First-principles data

Within DFT (PBEsol), ordered GaP0.5Sb0.5 (R3m) (under biaxial strain of -3% in the (0001) plane) is found to have a density of states within about 0.2 eV of the Fermi level of 0.069 states/eV per atom, an energy relative to the unstrained cell of 20.79 meV/atom and a mean in-plane stress, positive in tension of -4.644 GPa.
W4S5Se3 (P3m1) (-2% biaxial strain in the (0001) plane) was studied in PBE+D3(BJ), where its mean electron effective mass equals 0.55 electron masses.
Within r2SCAN meta-GGA, ordered PbZr0.5Ti0.5O3 (Imm2) (shear strain of +2.25% between the [001] and [010] directions) is found to have a calculated band gap of 2.83 eV.
Ni6CoFe7 (P4/mmm) was studied in LDA (VWN), where its net magnetic moment equals 1.53 μB per atom.
ordered Cd0.25Zn0.75S0.75Te0.125Se0.125 (Pm) was studied in DFT (PBEsol), where its hole mass (harmonic mean over directions) equals 0.296 m_e.
ordered Sr0.5Ca0.5SnO3 (P4/mmm) was studied in revTPSS (remark: doubtful: it includes the strain energy of another functional's geometry), where its formation energy equals -2.19 eV per atom.
Within r2SCAN meta-GGA, ordered In0.25Al0.75P0.5As0.5 (Pmm2) (-0.8% [100] uniaxial strain) is found to have a longest distance from As to its first shell of neighbours of 2.592 Å and a mean transverse strain of 0.201 %.
CrMg2O4 (I4/mmm) was studied in MACE-MPA-0 (machine-learned potential) (remark: without LO-TO splitting), where its highest zone-center phonon frequency equals 731 cm⁻¹.
Within DFT (PBEsol), In2PAs (P3m1) (-1.5% uniaxial strain along [0001], other dimensions held) (remark: without LO-TO splitting) is found to have a highest zone-center phonon frequency of 308 cm⁻¹.
A sheet of NbRuTe4 (at the lattice parameters of TaNbTe4) was studied in DFT (PBE), where its work function equals 4.34 eV.
Within PBE+U, ordered SrZr0.5Ti0.5O3 (P4mm) (remark: doubtful: it includes the strain energy of another functional's geometry) is found to have an energy relative to the Pmm2 structure of 0.20 meV/atom.
Within PET-OMat-S (machine-learned potential), Sb5Ga2N7 (R3m) (remark: doubtful: it relaxed to a cell whose proportions differ from the given one's by over 8%; without LO-TO splitting) is found to have a highest zone-center phonon frequency of 624 cm⁻¹.
PtSTe (R3m) was studied in r²SCAN+rVV10, where its density of states within about 0.2 eV of the Fermi level equals 0.300 states/eV per atom and its mean Fermi velocity equals 3.936 10⁵ m/s.
Ge2Si5C (Pm) was studied in PET-MAD-S 1.6 (machine-learned potential), where its formation energy equals 0.26 eV per atom.
Within AM05, GaCuBTe4 (I-4) is found to have a bulk modulus of 40 GPa.
A sheet of MnI2 was studied in DFT (PBEsol) (remark: not the ground state), where its mean distance to the nearest neighbour equals 2.866 Å, its height between the outermost atoms equals 3.282 Å, its lattice constant a equals 4.070 Å and its mean distance from the Mn site to its 6 nearest neighbours equals 2.866 Å.
Within DFT (PBEsol), L12 NiFe3 (remark: doubtful) is found to have a mean Fermi velocity of 2.368 10⁵ m/s, a shear modulus (Hill average) of 97.46 GPa, a Young's modulus (Hill average) of 242.5 GPa, an elastic constant C11 of 224.9 GPa, an elastic constant C12 of 124.6 GPa and an elastic constant C44 of 151.7 GPa.
Within r2SCAN meta-GGA, rock-salt NbC is found to have a density of states within about 0.2 eV of the Fermi level of 0.355 states/eV per atom and a mean Fermi velocity of 8.396 10⁵ m/s.
zinc-blende Si0.5Ge0.5 (F-43m) was studied in HSE06 hybrid DFT, where its calculated smallest direct gap equals 2.254 eV.
half-Heusler BiNiY was studied in r²SCAN+rVV10, where its lowest optical phonon at the zone centre (negative if imaginary) equals 151.7 cm⁻¹.
NbNaSe2 (P6_3/mmc) was studied in DFT (PBE), where its volume equals 20.8 Å³ per atom. As measured, it has a volume of 20.10 Å³/atom (diffraction).
Within DFT (PBEsol), GaIn2Te2Se (Immm) is found to have a volume of 26.2 Å³ per atom.
Sr2HfSnO6 (P4/mmm) was studied in DFT (PBEsol), where its volume equals 13.6 Å³ per atom.
AlBN2 (P3m1) (under biaxial strain of -3% in the (0001) plane) was studied in r2SCAN meta-GGA, where its volume equals 7.8 Å³ per atom.
Within PBEsol+D3, Zn2Cd3MgTe6 (P3m1) is found to have a calculated band gap of 1.00 eV.
SiO2 (Cc) was studied in r²SCAN+D3(BJ), where its calculated smallest direct gap equals 6.237 eV. When SiO2 (P42/mnm) is measured, the optical gap is 8.75 eV (single crystal, 290 K, optical absorption threshold).
ZrI4 (C2/c) (-2.25% biaxial strain in the (001) plane) was studied in PBE+D3(BJ), where its energy relative to the unstrained cell equals 3.250 meV/atom and its mean in-plane stress, positive in tension equals -0.625 GPa.
Cd2AsBr (P3m1) was studied in PET-OMAD-S+D3(BJ) (machine-learned potential), where its lowest optical phonon at the zone centre (negative if imaginary) equals 28.34 cm⁻¹.
Within PBEsol+D3, NaCuH2O2 (C2) is found to have a hole mass (harmonic mean over directions) of 2.678 m_e.
TiTaN2 (P-6) was studied in PET-OMat-S (machine-learned potential), where its elastic constant C44 equals 149.9 GPa.
Within r2SCAN meta-GGA, ordered BaZr0.5Ti0.5O3 (I4mm) (at the lattice parameters of Pb2ZrTiO6) is found to have a mean distance to the nearest neighbour of 2.155 Å and a mean distance from the Ba site to its 8 nearest neighbours of 2.859 Å.
Within rev-vdW-DF2, YbGePCl (R3m) (under biaxial strain of -0.8% in the (0001) plane) is found to have a volume of 23.7 Å³ per atom.